First-principles data

According to DFT (PBEsol), C5Si7 (P3m1, trigonal) (pressurized to 3 GPa) has a D(E) averaged from about 0.4 eV below to about 0.4 eV above E_F of 0.183 states/eV per atom. At the DFT (PBE) level, NbW (Pm-3m) shows a D(E) averaged from about 0.2 eV below to about 0.2 eV above E_F of 0.628 states/eV per atom, an avg. Fermi velocity v_F of 7.724 10⁵ m/s, a G_VRH of 78.41 GPa, an E_Hill of 211.6 GPa, a c11 of 370.9 GPa and a c12 of 166.0 GPa. At the revPBE level, AuPt (P-6m2, hexagonal) (remark: doubtful: it includes the strain energy of another functional's geometry) shows an energy relative to the CuPt-type phase of 17.39 meV per atom. At the DFT (r2SCAN) level, TlSbO3 (R-3, rhombohedral) (remark: doubtful) shows an electron effective mass of 0.77 m_0. According to HSE06@PBE, GeSiO4 (P6_3, hexagonal) (biaxially strained by -3% in the (0001) plane, cell otherwise fixed) has a calculated band gap of 6.2 eV. According to GW (G₀W₀@PBE), La2GaAlO6 (P4/mmm) has a calculated E_g^dir of 4.885 eV. According to DFT (PBEsol), NbZrHf2O8 (P-4m2, tetragonal) ((110) plane strained biaxially by +0.5%) has an ε_⊥ (normal to the (110) plane) of -0.247 %. At the SevenNet-0 (machine-learned potential) level, W2GeSi3 (Cmmm) (-3% uniaxial strain along [100], other dimensions held) (remark: without LO-TO splitting) shows a highest phonon wavenumber at q = 0 (without LO–TO splitting) of 357 cm^-1. At the SCAN level, HfGeO4 (Cmmm) (on the lattice of HfSiO4) shows a directional harmonic mean hole mass ⟨1/m_h*⟩⁻¹ of 1.645 m_0. As measured, unstrained FeSi (cubic, P213) has a highest zone-centre phonon of 466 cm⁻¹ (single crystal, 20 K, infrared reflectivity with Kramers-Kronig analysis). According to DFT (r2SCAN), ε-FeSi (P213) (+1.6% uniaxial strain along [111]) (remark: without LO-TO splitting) has a highest phonon wavenumber at q = 0 (without LO–TO splitting) of 486 cm^-1. According to MACE-MPA-0 (machine-learned potential), SnGe2Sb2S6 (R3m, rhombohedral) (remark: doubtful: it includes the strain energy of another functional's geometry) has an enthalpy of formation of -0.2 eV per atom. According to WC, GaInPSb (P3m1, trigonal) has a D(E) averaged from about 0.2 eV below to about 0.2 eV above E_F of 0.170 states/eV per atom.